DFT results

crystal & symmetry & functional & average volume per atom [Å³/atom] & expt. \\
\hline
Ti2CS & P63/mmc & r²SCAN+D4 & 12.4 & volume 12.49 Å³/atom (diffraction) \\
pyrite-type manganese diselenide & Pa3̄ & HSE06 & 22.4 & volume 22.02 Å³/atom (diffraction) \\
MoPt2-type Pt₂V & - & r²SCAN0 & 14.7 & volume 14.39 Å³/atom (diffraction) \\
NaCl-type barium telluride & - & r²SCAN-L & 43.5 & volume 42.62 Å³/atom (diffraction) \\
orthorhombic CrOCl (chromium(III) oxychloride) & Pmmn & vdW-DF2 & 17.0 & - \\
zircon-type dysprosium vanadate & - & vdW-DF2 & 14.2 & volume 13.34 Å³/atom (diffraction) \\
α-calcium tetraborate & - & HSE06 & 10.0 & - \\
monoclinic Ta₂Rb₃AsS₁₁ & Cc & vdW-DF-cx & 25.5 & volume 25.67 Å³/atom (100 K, diffraction) \\